| formula | symmetry | expt. | functional | result |
|---|---|---|---|---|
| orthorhombic BaPbHf2S6 | Pmn2_1, orthorhombic | - | HSEsol | high-frequency dielectric constant 8.44; lowest zone-centre optical mode frequency 37 cm⁻¹; max. Gamma-point phonon frequency (incl. LO/TO splitting) 434 cm⁻¹ |
| monoclinic Mg4BeSi10O25 | P2/c, monoclinic | - | r²SCAN | high-frequency dielectric constant 2.23; lowest zone-centre optical mode frequency 61 cm⁻¹; max. Gamma-point phonon frequency (incl. LO/TO splitting) 1238 cm⁻¹ |
| cubic PbZrO3 | Pm-3m, cubic | PbZrO3 (Pbam): electronic permittivity 4.8 | r2SCANh | high-frequency dielectric constant 5.80; lowest zone-centre optical mode frequency -136 cm⁻¹; max. Gamma-point phonon frequency (incl. LO/TO splitting) 702 cm⁻¹ |
| BaSr2V2O8 | R-3m | - | r²SCAN | high-frequency dielectric constant 3.67 |
| tetragonal Na5Ba4SrMg5Ga5Se20 | I-4, tetragonal | - | r²SCAN | high-frequency dielectric constant 5.03; lowest zone-centre optical mode frequency 37 cm⁻¹; max. Gamma-point phonon frequency (incl. LO/TO splitting) 331 cm⁻¹; average polar-mode frequency ⟨ω⟩ 102 cm⁻¹ |
| monoclinic MoB2O6 | C2, monoclinic | - | HSE | high-frequency dielectric constant 2.14; lowest zone-centre optical mode frequency 18 cm⁻¹; max. Gamma-point phonon frequency (incl. LO/TO splitting) 1500 cm⁻¹ |
| Hf3ZrO8 | P-42m | - | GGA-PBEsol | high-frequency dielectric constant 5.28; lowest zone-centre optical mode frequency 79 cm⁻¹; max. Gamma-point phonon frequency (incl. LO/TO splitting) 711 cm⁻¹ |
| SrMg2Al2N4 | P4/m | - | HSE | high-frequency dielectric constant 4.66; lowest zone-centre optical mode frequency 46 cm⁻¹; max. Gamma-point phonon frequency (incl. LO/TO splitting) 868 cm⁻¹ |
| Mg2Ga2(CN2)5 | P-1 | - | r2SCANh | high-frequency dielectric constant 3.15; lowest zone-centre optical mode frequency -32 cm⁻¹; max. Gamma-point phonon frequency (incl. LO/TO splitting) 2301 cm⁻¹ |
| tetragonal HfZrO4 | P-4m2, tetragonal | - | r²SCAN | high-frequency dielectric constant 4.90; min. optical phonon freq. 78 cm⁻¹; max. Gamma-point phonon frequency (incl. LO/TO splitting) 735 cm⁻¹ |
| rhombohedral LiGaTi2O6 | R3, rhombohedral | - | r²SCAN | high-frequency dielectric constant 5.14; lowest zone-centre optical mode frequency 196 cm⁻¹; max. Gamma-point phonon frequency (incl. LO/TO splitting) 830 cm⁻¹; lowest IR-active phonon frequency 196 cm⁻¹; static birefringence Δn(0) 0.9 |
| Tl2InSbSe4 | R-3m | - | r²SCAN | high-frequency dielectric constant 15.00; min. optical phonon freq. 31 cm⁻¹; max. Gamma-point phonon frequency (incl. LO/TO splitting) 194 cm⁻¹; maximum principal refractive index n_max 4.03; average transverse effective charge of indium 4.63 e |
| orthorhombic Sr3CaB8O16 | Pba2, orthorhombic | - | r²SCAN | high-frequency dielectric constant 2.66; lowest zone-centre optical mode frequency 55 cm⁻¹; max. Gamma-point phonon frequency (incl. LO/TO splitting) 1598 cm⁻¹ |
| Zr3SeS5 | Pmn21 | - | r²SCAN | high-frequency dielectric constant 9.12 |
| MgAu2O4 | I41/a | - | B3LYP | high-frequency dielectric constant 6.11; lowest zone-centre optical mode frequency -57 cm⁻¹; max. Gamma-point phonon frequency (incl. LO/TO splitting) 685 cm⁻¹ |
| La5Y2Ga7O21 | R3 | - | r²SCAN | high-frequency dielectric constant 4.52; lowest zone-centre optical mode frequency 57 cm⁻¹; max. Gamma-point phonon frequency (incl. LO/TO splitting) 719 cm⁻¹; average polar-mode frequency ⟨ω⟩ 128 cm⁻¹ |
| tetragonal La2MoO6 | I4_1/acd, tetragonal | - | r2SCANh | high-frequency dielectric constant 4.01; lowest zone-centre optical mode frequency 51 cm⁻¹; max. Gamma-point phonon frequency (incl. LO/TO splitting) 937 cm⁻¹ |
| delafossite AgScO2 | - | - | r2SCANh | high-frequency dielectric constant 4.98; lowest zone-centre optical mode frequency 94 cm⁻¹; max. Gamma-point phonon frequency (incl. LO/TO splitting) 703 cm⁻¹ |
| ZnTiO3 | P21/c | - | r2SCANh | high-frequency dielectric constant 5.21; lowest zone-centre optical mode frequency 96 cm⁻¹; max. Gamma-point phonon frequency (incl. LO/TO splitting) 781 cm⁻¹ |
| tetragonal TeO2 | I4_1md, tetragonal | TeO2 (alpha, tetragonal paratellurite, P41212): electronic permittivity 5.38 (single crystal, along c, 300 K, FT-IR reflectance) | HSE | high-frequency dielectric constant 3.88; lowest zone-centre optical mode frequency 77 cm⁻¹; max. Gamma-point phonon frequency (incl. LO/TO splitting) 841 cm⁻¹ |
| Pb3SnGe4Te8 | Cm | - | r²SCAN | high-frequency dielectric constant 32.69 |
| 15R-ZnS | R3m | ZnS (phase not stated): electronic permittivity 5.2 | r2SCANh | high-frequency dielectric constant 5.15; lowest zone-centre optical mode frequency 50 cm⁻¹; max. Gamma-point phonon frequency (incl. LO/TO splitting) 348 cm⁻¹ |
| Y2Zr2O7 pyrochlore | - | - | r2SCAN0 | high-frequency dielectric constant 3.91; lowest zone-centre optical mode frequency 61 cm⁻¹; max. Gamma-point phonon frequency (incl. LO/TO splitting) 806 cm⁻¹ |
| orthorhombic CsBeB3O6 | Pna2_1, orthorhombic | - | r²SCAN | high-frequency dielectric constant 2.52; lowest zone-centre optical mode frequency 50 cm⁻¹; max. Gamma-point phonon frequency (incl. LO/TO splitting) 1564 cm⁻¹; average polar-mode frequency ⟨ω⟩ 125 cm⁻¹ |